First-principles data

* SrBr2Cl4 (Cmce): DFT-HSE06 calculated least direct gap 2.81 eV, calculated band gap with spin-orbit coupling 2.64 eV
* Li4NbO5 (P-1): DFT-r2SCAN calculated band gap 0.92 eV
* In3Ti2N5 (P3): DFT-r2SCAN density 6.20 g/cm³, energy above competing phases 68 meV/atom, states at Fermi level 0.13 per eV per atom
* Er2Mn2O7 (Fd-3m): r²SCAN+U shear modulus 126 GPa, Young's modulus 317 GPa
* CuGa2VN4 (P-3m1): DFT-r2SCAN volume 11.1 Å³/atom
* Sn2IrO6 (R-3m): r²SCAN+rVV10 density 7.98 g/cm³, energy above competing phases 258 meV/atom, cohesive energy 4.89 eV/atom, states at Fermi level 0.21 per eV per atom
* Mo4MnFe3Si4 (Pm): DFT-r2SCAN shear modulus 103 GPa, Young's modulus 265 GPa
* CuZn3O3 (Cmc21): DFT-r2SCAN volume 11.8 Å³/atom
* Li3NbO4 (P-1): DFT-r2SCAN volume 11.1 Å³/atom; vs experiment: Li3NbO4 (C2/m): volume = 9.39 Å³/atom (20 K, diffraction)
* Nb6C (C2/m): DFT-r2SCAN formation energy -0.22 eV/atom
* Al2Ge (Imma): DFT-r2SCAN formation energy 0.08 eV/atom
* CuMnAsO4 (Cmcm), start: HSE06: spin-polarised G₀W₀@HSE06 margin from the conduction edge up to the lowest empty d level by G0W0 from HSE06 2.79 eV